tetragonal RhO₂ (P4₂/mnm) | DFT-PBEsol (remark: doubtful) | ΔHf: -0.9 eV atom⁻¹; vs measured: formation enthalpy = -244.9 kJ/mol (powder, 298.15 K, solid-state EMF cell)
GaAl2N3 (Cm), Cm order with 50% unlike pairs | DFT-r2SCAN | ΔHf: -1.3 eV atom⁻¹